First-principles data

At the MACE-MPA-0 (machine-learned potential) level, molybdenum palladium nickel germanide (MoPd2NiGe2) in P-4m2 (remark: without LO-TO splitting) shows a top zone-centre optical mode of 243 1/cm.

At the PBE level, a sheet of MoSSe (remark: without LO-TO splitting) shows a top zone-centre optical mode of 427 1/cm.

According to LDA, HfZrO4 (HZO) in P-4m2 (-1.5% biaxial strain in the (001) plane) (remark: without LO-TO splitting) has a top zone-centre optical mode of 697 1/cm.

At the LDA level, α-PbO in P4/nmm (remark: without LO-TO splitting) shows a top zone-centre optical mode of 444 1/cm.

According to MACE-MPA-0 (machine-learned potential), the La-In-Sn compound LaIn2Sn in P4/mmm (remark: without LO-TO splitting) has a top zone-centre optical mode of 134 1/cm.

At the PET-MAD-S 1.6 (machine-learned potential) level, MgHgS2 in R3m (on the lattice of MgCdS2) (remark: without LO-TO splitting) shows a top zone-centre optical mode of 339 1/cm.

According to GFN1-xTB (tight binding), SiGe in I-4m2 (+1% uniaxial strain along [110]) (remark: without LO-TO splitting) has a top zone-centre optical mode of 431 1/cm. Experiment gives Si0.5Ge0.5 (diamond-type random alloy, Fd-3m) a highest zone-centre phonon of 490 cm⁻¹ (film, 300 K, Raman scattering).

At the PBE level, lead hafnium zirconium oxide (Pb2HfZrO6) in Fm-3m (remark: without LO-TO splitting) shows a top zone-centre optical mode of 811 1/cm.

At the MACE-MPA-0 (machine-learned potential) level, WB4 (tungsten tetraboride) in Immm (-1.5% biaxial strain in the (001) plane) (remark: without LO-TO splitting) shows a top zone-centre optical mode of 802 1/cm.

At the GFN1-xTB (tight binding) level, a 2D slab of ZrSe2 (zirconium diselenide) (remark: without LO-TO splitting) shows a top zone-centre optical mode of 208 1/cm.

According to GFN1-xTB (tight binding), tin silicide (Sn3Si5) in P-43m (-2.4% uniaxial strain along [111]) (remark: without LO-TO splitting) has a top zone-centre optical mode of 454 1/cm.

At the PBEsol level, a sheet of TaS2 (remark: without LO-TO splitting) shows a top zone-centre optical mode of 376 1/cm.

According to PET-MAD-S 1.6+D3(BJ) (machine-learned potential), Ru4Ge3C in R3 (remark: without LO-TO splitting) has a top zone-centre optical mode of 633 1/cm.

At the PBE level, Cd2TiGeO6 in R3 (on the lattice of Mg2TiGeO6) (remark: without LO-TO splitting) shows a top zone-centre optical mode of 765 1/cm.

According to SevenNet-l3i5 (machine-learned potential), Sc2GeSiO7 in Cm (remark: without LO-TO splitting) has a top zone-centre optical mode of 1037 1/cm.

At the r2SCAN level, strontium cadmium arsenide (SrCd2As2) in P-3m1 (remark: without LO-TO splitting) shows a top zone-centre optical mode of 165 1/cm.

At the PBEsol level, CoFe3 in P4/mmm (remark: without LO-TO splitting) shows a top zone-centre optical mode of 288 1/cm.

At the MACE-MPA-0+D3(BJ) (machine-learned potential) level, CaMg2PBi in P3m1 (remark: without LO-TO splitting) shows a top zone-centre optical mode of 304 1/cm.

According to SevenNet-l3i5 (machine-learned potential), Na2Mg2CS in P4mm (remark: without LO-TO splitting) has a top zone-centre optical mode of 477 1/cm.

At the PW91 level, the Ba-Al compound BaAl2 in Fd-3m (remark: without LO-TO splitting) shows a top zone-centre optical mode of 238 1/cm.

According to LDA, B2 NiZn (remark: without LO-TO splitting) has a top zone-centre optical mode of 260 1/cm.

At the optB88-vdW level, NbSnS4 in P-3m1 (remark: without LO-TO splitting) shows a top zone-centre optical mode of 358 1/cm.

According to PBEsol, quartz-type germanium dioxide (+1.5% uniaxial strain along [1-100], other dimensions held) (remark: without LO-TO splitting) has a top zone-centre optical mode of 904 1/cm. Experiment gives unstrained GeO2 (P3121) a highest zone-centre phonon of 960 cm⁻¹ (Raman).

According to PBE, HfSiC2 in P3m1 (remark: without LO-TO splitting) has a top zone-centre optical mode of 837 1/cm.